LaAl2N3 (#164) | GGA-PBEsol | electronic density of states near the Fermi level (within about 0.2 eV): 0.251 states/eV per atom | G_VRH: 72.65 GPa | Hill Young's modulus EH: 191.0 GPa | c11: 241.5 GPa | c12: 112.3 GPa | c13: 108.4 GPa
Ti4CN3 (#221), on the lattice of Zr4CN3 | GGA-PBEsol | electronic density of states near the Fermi level (within about 0.2 eV): 0.513 states/eV per atom
LaNi2P2 (#139) | AM05 | electronic density of states near the Fermi level (within about 0.2 eV): 0.381 states/eV per atom
tungsten(V) oxide (#65), -0.5% biaxial strain in the (001) plane | optB88-vdW | electronic density of states near the Fermi level (within about 0.2 eV): 0.257 states/eV per atom | E_strain: 1.074 meV/atom | direction-averaged in-plane stress σip (positive for tension): -2.789 GPa
TaNbCr4 (#216) | WC | electronic density of states near the Fermi level (within about 0.2 eV): 1.088 states/eV per atom
Al (Fm-3m) | DFT-LDA | electronic density of states near the Fermi level (within about 0.2 eV): 0.392 states/eV per atom | average band velocity magnitude at EF: 15.12 10⁵ m/s | isotropically averaged Drude plasma energy: 12.58 eV | (ρλ)_avg over directions: 4.935 10⁻¹⁶ Ω m²; vs expt.: plasma energy 14.9 eV, product of resistivity and mean free path 7.6 10⁻¹⁶ Ω m² (single crystal, by Fuchs' model, residual resistivity against thickness)
AgGaSeTe, ultrathin sheet | GGA-PBE | electronic density of states near the Fermi level (within about 0.2 eV): 0.694 states/eV per atom
Ge2VSbTe5 (#156), +1.6% biaxial strain in the (0001) plane | r²SCAN | electronic density of states near the Fermi level (within about 0.2 eV): 0.394 states/eV per atom | spin polarisation near the Fermi level: 83.29 % | maximum spin magnetic moment on a single atom: 2.337 μ_B
GaB2N2Sb (#8), at 2 GPa | r²SCAN | electronic density of states near the Fermi level (within about 0.2 eV): 0.260 states/eV per atom
WCoGe (#189), -3% biaxial strain in the (10-10) plane | GGA-PBEsol | electronic density of states near the Fermi level (within about 0.2 eV): 1.148 states/eV per atom | maximum spin magnetic moment on a single atom: 0.000 μ_B | direction-averaged in-plane stress σip (positive for tension): -10.62 GPa
ReNbTe4 (#156), at 3 GPa | DFT-LDA | electronic density of states near the Fermi level (within about 0.2 eV): 0.690 states/eV per atom
IrNi (#123), on the lattice of CoNi | DFT-LDA (remark: doubtful) | electronic density of states near the Fermi level (within about 0.2 eV): 1.006 states/eV per atom | average band velocity magnitude at EF: 4.408 10⁵ m/s